With PBE+SOC, we obtain for YGaN$_2$ [P4/mmm, no. 123] (remark: doubtful: the average over energy may be far from the value at the Fermi level itself, and can even change the other way) an electronic DOS in a window of about ±0.2 eV centered on the Fermi energy of 0.143 states/eV per atom.
With DFT (PBE), we obtain for aluminium nitride [Fm$\bar{3}$m, no. 225] (under biaxial strain of +2% in the (111) plane, other dimensions fixed) a computed band gap E$_g$ of 4.07 eV. In experiments on unstrained AlN (wurtzite, P63mc), the band gap is 6.02 eV (298 K).
Calculations on FeTaS4 [P-6m2] with rev-vdW-DF2 yield a formation enthalpy of -0.80 eV/atom.
With PBE+D3, we obtain for c-boron monophosphide a volume of 11.6 Å^3/atom. Experiment gives BP (F-43m) a volume of 11.68 Å³/atom (diffraction).
Calculations on Mg$_2$SSe [R3m, no. 160] with DFT-LDA yield an energy relative to the P$\bar{4}$m2 ordering of 1.808 meV/atom.
Calculations on TiPt3Al2 [P-3m1] with DFT (PBE) yield an electronic DOS in a window of about ±0.2 eV centered on the Fermi energy of 0.543 states/eV per atom.
Calculations on CoAuRuAl [Pmmm] (at 9 GPa) with DFT (PBEsol) yield a lattice parameter a of 3.964 Å, a b lattice parameter of 3.299 Å, a c of 3.984 Å, a density of 12.24 g/cc, an average nearest-neighbor distance ⟨d$_{NN}$⟩ of 2.579 Å and a mean bond length between the Co site and its 12 nearest neighbours of 2.658 Å.
Calculations on WC-type niobium(III) nitride (pressurized to 6 GPa) with r2SCAN meta-GGA yield an electronic DOS in a window of about ±0.2 eV centered on the Fermi energy of 0.087 states/eV per atom.
Calculations on SbTaBr$_8$ [P2/m, no. 10] with PBE0@PBE yield a computed band gap E$_g$ of 1.82 eV.
Calculations on Pt$_3$ZrSe$_5$Te$_3$ [P3m1, no. 156] (biaxially strained by +1% in the (0001) plane) with PBE+D3(BJ) yield an out-of-plane strain ε$_⊥$ for the (0001) orientation of -1.104 %.
Calculations on 6H-zinc monoselenide [P6$_3$mc, no. 186] (+3% [1$\bar{1}$00] uniaxial strain) with RPBE yield an effective mass of electrons of 0.11 mₑ. When unstrained ZnSe (F-43m) is measured, the electron mass is 0.13 m_e.
With DFT (PBEsol), we obtain for ZnPbTe$_2$ [P$\bar{4}$m2, no. 115] a formation enthalpy of -0.18 eV/atom.